Calculations on the (010) ordered Zr₁.₅Ti₀.₅N surface in Amm2 (3.8 Å film) with DFT-PBE yield a work function of 3.52 eV.

Calculations on the (10-10) surface of AuCuSn2 in P-3m1 (14.9 Å film) with SevenNet-0 (machine-learned potential) yield a surface energy of 0.39 J/m².

Calculations on the (010) Cu₂GeSe₃ surface in Cc (11.8 Å film) with SCAN yield an electron affinity of 4.82 eV.

In experiments on TiO2 (phase not stated), the electron affinity is 4.1 eV (from conduction band minimum versus vacuum). With DFT-HSE06, we obtain for the (010) surface of brookite TiO2 in Pbca (4.6 Å film) an electron affinity of 4.26 eV.

With MS2, we obtain for Au₃Bi in Pmmn (remark: doubtful: it includes the strain energy of another functional's geometry) a formation energy of 0.03 eV per atom.

In the lab, In2O3 (Ia-3) shows an ionisation energy of 8.15 eV. Calculations on the (010) surface of In2O3 in Pbcn (11.2 Å film) with DFT-PBE yield an ionization energy of 6.36 eV.

With DFT (LDA), we obtain for the (11-20) CaGaGeH surface in P3m1 (4.2 Å film) (remark: doubtful: it includes the strain energy of another functional's geometry) a surface energy of 1.01 J/m².

With DFT-r2SCAN, we obtain for Nb-site Zr in HfTaNbC₃ in P3m1 (1 in 4) (remark: doubtful: it includes the strain energy of another functional's geometry) a substitution energy of -0.80 eV.

With RPBE, we obtain for the (100) W₂CoB₂ surface in Immm (7.9 Å film) (remark: doubtful: it includes the strain energy of another functional's geometry) a surface energy of 3.83 J/m².

Calculations on an atomically thin sheet of NbWS₂Se₂ in Pm (2 layers) with PBE+D3(BJ) yield a mean distance to the nearest neighbour of 2.459 Å, a height between the outermost atoms of 9.430 Å and a mean spacing of the layers of 6.100 Å.

As measured, Ge0.2Si0.8 (alloy, amorphous) has an optical gap of 1.62 eV (film, hydrogenated (a-Si1-xGex:H), glow discharge). With MS2, we obtain for ordered Ge₀.₂Si₀.₈ in Cm (remark: doubtful: the k-points may have missed a band edge, or a crossing of bands) a calculated widest gap near the Fermi level of 1.044 eV and a calculated gap between filled and empty levels of 1.044 eV.

With r²SCAN+rVV10, we obtain for the (110) ordered HgSe₀.₅Te₀.₅ surface in Pmc2₁ (11.6 Å film) (remark: doubtful: it includes the strain energy of another functional's geometry) a surface energy of 0.22 J/m².

Calculations on the (11-20) CoAg surface in P-6m2 (6.7 Å film) with WC yield a work function of 4.18 eV.

With PBE+D3(BJ), we obtain for the (010) Zn₃SSeTe surface in Cm (6.1 Å film) an ionization energy of 5.62 eV.

With DFT-PBEsol, we obtain for the (11-20) surface of W2GeSi in P-6m2 (6.3 Å film) a density of states within about 0.2 eV of the Fermi level of 0.450 states/eV per atom.

Calculations on the (110) ZrSnS₄ surface in Imma (7.7 Å film) with HSE06@PBE yield an electron affinity of 4.91 eV.

With PBE+D3(BJ), we obtain for S substituting for Se (site 1 of 3) in PdTeSe in P3m1 (1 in 12) a density of states within about 0.4 eV of the Fermi level of 0.473 states/eV per atom.

Measurements on AgGaO2 (R-3m) find an optical gap of 2.4 eV (powder, optical onset). Calculations on α-AgGaO₂ in R-3m with GLLB-SC yield a calculated band gap of 1.58 eV.

Calculations on the (11-20) surface of CoAgCu in P3m1 (5.3 Å film) with DFT-r2SCAN (remark: not the ground state; doubtful: it includes the strain energy of another functional's geometry) yield a surface energy of 1.36 J/m².

Calculations on ordered AlSb₀.₂₅As₀.₇₅ in P-43m with DFT-PBE yield a density of 3.752 g/cm³, a mean distance to the nearest neighbour of 2.523 Å, a lattice constant a of 5.859 Å, a mean distance from Sb to its 4 nearest neighbours of 2.629 Å and a mean distance from As to its 4 nearest neighbours of 2.508 Å.

Calculations on Al2PAs in C2 with DFT-PBE yield a shear modulus (Hill average) of 43.36 GPa and a Young's modulus (Hill average) of 109.0 GPa.

With PET-MAD-S 1.6 (machine-learned potential), we obtain for a neutral P vacancy in InGa₂PSb₂ in P3m1 (24-atom cell, from the pure elements) a formation energy of 2.58 eV.

Calculations on Pd₄Co₂Si₃ in Amm2 with DFT-PBE (remark: doubtful: it includes the strain energy of another functional's geometry) yield a formation energy of -0.50 eV per atom.

With DFT-r2SCAN, we obtain for HfZrTi₂O₈ in P422 a volume of 10.4 Å³ per atom.